Simulation summary

| compound | space group | functional | theoretical energy gap [eV] | experiment |
|---|---|---|---|---|
| MgCdGe2As4 | I-4 | HSE06 | 1.1 | - |
| Sr$_2$AlO$_3$F | #129 | HSE06 | 5.1 | - |
| Ca$_2$Ge$_2$As$_3$P | #5 | HSE06 | 1.2 | - |
| Cd8Si8Sb15As | C2 | HSEsol | 1.0 | - |
| SrSi$_2$O$_5$ | #64 | HSE06 | 6.3 | - |
| AgCuIn2S4 | I-4 | r2SCAN+rVV10 | 0.4 | - |
| GeC6As2H18Cl4 | P21/c | HSE06 | 3.9 | - |
| Ba$_2$(O$_2$)F$_2$ | #64 | HSE06 | 4.3 | - |
| ThTi$_7$O$_{16}$ | #1 | r2SCANh | 4.0 | - |
| MgHgCd2Se4 | I-42m | G0W0 with spin-orbit coupling | 1.8 | - |
| SrZnAs$_2$O$_7$ | #14 | HSE06 | 5.2 | - |
| FePt$_{15}$Se$_{16}$ | #42 | HSE06 | 0.9 | - |
| LaAuZnAs2 | P3m1 | HSE06 | 0.0 | - |
| YMg5Pd6 | P2/m | r²SCAN | 0.0 | - |
| β-BiTaO$_4$ | - | DD-RSH-CAM with spin-orbit coupling | 4.5 | band gap = 2.77 eV (powder, UV-visible diffuse reflectance) |
| Sb$_2$O$_2$(SeO$_3$) | #39 | HSE06 | 3.7 | - |